Simulation summary

Task: estimate the DFT-PBEsol result for a sheet of SSeSn$_2$ (on the lattice of Ge2SSe).
Answer: conduction band minimum below the vacuum level 3.23 eV

Q: What does SCAN give for cubic CsGeCl3 (Pm-3m)?
A: The m$_e$* is 0.17 mₑ.

Q: What does DFT-r2SCAN give for CdO$_8$Sc$_4$Zn (F$\bar{4}$3m) (+4.5% shear strain between [110] and [001])?
A: The m$_e$* is 0.41 mₑ.

Q: What does DFT-r2SCAN give for hafnium disilicide (Fddd) (on the lattice of TiSi2)?
A: The mean nearest-neighbour distance is 2.521 Å and the ⟨d$_{NN}$⟩ (Hf site, 10-fold coordination) is 2.676 Å.

Q: What does DFT-r2SCAN give for L10 FeNi (P4/mmm)?
A: The DOS within ~0.2 eV of E$_F$ is 0.566 states/eV per atom, the mean Fermi velocity ⟨v$_F$⟩ is 5.369 10⁵ m/s, the electron spin polarization in an energy window around E$_F$ is -51.21 % and the maximum spin magnetic moment on a single atom is 2.832 μ_B.
As measured, Fe0.5Ni0.5 (alloy, Fm-3m) has an ordered moment of 2.54 μB (single crystal, for Fe, 300 K, disordered, neutron scattering).

Q: What does DFT-PBEsol give for AsIn$_3$P$_2$ (Imm2)?
A: The average volume per atom is 26.3 Å³/atom.

Q: What does DFT-PBEsol give for bct indium metal?
A: The DOS within ~0.2 eV of E$_F$ is 0.442 states/eV per atom, the mean Fermi velocity ⟨v$_F$⟩ is 15.18 10⁵ m/s, the elastic tensor component C$_{11}$ is 53.96 GPa, the elastic tensor component C$_{12}$ is 38.45 GPa, the elastic tensor component C$_{13}$ is 43.09 GPa and the elastic tensor component C$_{33}$ is 48.51 GPa.
In experiments on it, the C11 is 45.3 GPa (tetragonal, single crystal), the C12 is 39.4 GPa (tetragonal, single crystal, 300 K, adiabatic), the C13 is 40.4 GPa (tetragonal, single crystal, 300 K, adiabatic) and the C33 is 44.6 GPa (tetragonal, In type).

Q: What does DFT-PBE give for Cd$_5$HgS$_2$Se$_4$ (P3m1) (+2.4% biaxial strain in the (0001) plane)?
A: The strain perpendicular to the (0001) plane is -1.975 %.

Task: estimate the DFT-PBEsol result for Mo$_2$RuSi$_6$ (P$\bar{3}$m1) (at 6 GPa).
Answer: average volume per atom 14.7 Å³/atom

Task: estimate the DFT-PBE result for Ge$_2$NiPd$_2$Si (P$\bar{4}$m2) (-1.2% biaxial strain in the (001) plane).
Answer: DOS within ~0.2 eV of E$_F$ 0.293 states/eV per atom

Task: estimate the MACE-MPA-0+D3(BJ) (machine-learned potential) result for Sc2HfSiO7 (Cm).
Answer: compression modulus 121 GPa

Task: estimate the DFT-PBE result for a sheet of GeSb$_2$Se$_2$Te$_2$ (+1.2% biaxial strain in its plane) (remark: doubtful).
Answer: E$_{vac}$ − E$_{VBM}$ 4.42 eV

Q: What does PET-OMat-S+D3(BJ) (machine-learned potential) give for GaInP$_2$ (P3m1) (+4.5% biaxial strain in the (0001) plane, other dimensions held)?
A: The lowest optical phonon frequency at Γ (imaginary shown as negative) is 49.22 cm-1.

Task: estimate the DFT-PBE result for LiMgP (P4/nmm).
Answer: D$_{calc}$ 1.821 g/cm³, mean nearest-neighbour distance 2.515 Å, a-axis length 4.196 Å, lattice constant c 6.445 Å and ⟨d$_{NN}$⟩ (Mg site, 4-fold coordination) 2.585 Å

Q: What does MACE-MPA-0 (machine-learned potential) give for t-platinum dibismuthide?
A: The enthalpy of formation is -0.24 eV per atom.

Q: What does SevenNet-l3i5 (machine-learned potential) give for Li$_4$P$_4$PbSi (Amm2) (remark: doubtful: it relaxed to a cell whose proportions differ from the given one's by over 8%; without LO-TO splitting)?
A: The top zone-centre optical mode is 538 cm-1.

Q: What does DFT-PBEsol give for Pt3NiGe2Si2 (Pm) (+3% biaxial strain in the (001) plane)?
A: The distance from Pt to its farthest first-shell neighbor is 3.132 Å and the strain perpendicular to the (001) plane is -3.061 %.

Task: estimate the PET-OMat-S (machine-learned potential) result for PtAu2 (Cmcm).
Answer: enthalpy of formation 0.02 eV per atom

Task: estimate the DFT-PBEsol result for As$_2$Sc$_2$Se$_2$Zr (Pmmm).
Answer: distance from Se to its farthest first-shell neighbor 2.683 Å

Task: estimate the DFT-PBEsol result for hexagonal Laves phase Cr$_2$Ta.
Answer: DOS within ~0.4 eV of E$_F$ 1.005 states/eV per atom

Task: estimate the SCAN result for CHf$_4$N$_3$ (C2/m) (C2/m order with 42% unlike pairs) (remark: doubtful: it includes the strain energy of another functional's geometry).
Answer: enthalpy of formation -1.80 eV per atom

Q: What does PBE+D3(BJ) give for PdS2 (Pbca) (-1.6% biaxial strain in the (001) plane)?
A: The distance from Pd to its farthest first-shell neighbor is 2.328 Å and the strain perpendicular to the (001) plane is 3.374 %.

Task: estimate the DFT-PBE result for delta′-NbN (P63/mmc) (+3% uniaxial strain along [0001], other dimensions held) (remark: without LO-TO splitting).
Answer: top zone-centre optical mode 594 cm-1

Task: estimate the GFN1-xTB (tight binding) result for beta-tin Ge (I41/amd).
Answer: average volume per atom 19.2 Å³/atom
Experimentally, Ge (Fd-3m) has a volume of 22.64 Å³/atom (298 K, diffraction).

Q: What does DFT-PBE give for Sc2AlGa3N6 (Cm) (at 1.5 GPa)?
A: The average volume per atom is 10.5 Å³/atom.

Q: What does PET-OMat-S (machine-learned potential) give for BaGa$_2$O$_6$Zr (P4/mmm)?
A: The VRH shear modulus G is 88.52 GPa, the aggregate Young's modulus Y (VRH) is 225.2 GPa, the elastic tensor component C$_{11}$ is 270.2 GPa, the elastic tensor component C$_{12}$ is 138.9 GPa, the elastic tensor component C$_{13}$ is 97.75 GPa and the elastic tensor component C$_{33}$ is 274.7 GPa.

Q: What does DFT-PBEsol give for Al3Sb2As (P3m1) (remark: doubtful: it includes the strain energy of another functional's geometry)?
A: The enthalpy of formation is -0.19 eV per atom.

Q: What does DFT (LDA) give for AsB$_2$GaN$_2$ (Cm) (+2.4% biaxial strain in the (001) plane, other dimensions held)?
A: The strain-induced change in total energy is 15.95 meV per atom and the average in-plane stress (tensile positive) is 10.50 GPa.

Task: estimate the DFT-r2SCAN result for SnHgZnTe3 (tin mercury zinc telluride) (Cm).
Answer: m$_e$* 0.38 mₑ

Q: What does GFN1-xTB (tight binding) give for AsIn$_4$P$_2$Sb (R3m)?
A: The average volume per atom is 28.6 Å³/atom.

Task: estimate the SevenNet-0 (machine-learned potential) result for O$_6$Rb$_2$SSeZn (R$\bar{3}$m).
Answer: elastic tensor component C$_{44}$ 11.26 GPa, polycrystalline Poisson's ratio ν (Hill average) 0.421, longitudinal wave velocity of the polycrystalline aggregate 3.572 km/s, aggregate shear-wave velocity V$_S$ 1.322 km/s and Debye temperature derived from elastic moduli 177.7 K

Task: estimate the DFT-HSE06 result for NbS$_8$Sn$_2$V (P2/m).
Answer: total magnetic moment per atom 0.17 Bohr magnetons per atom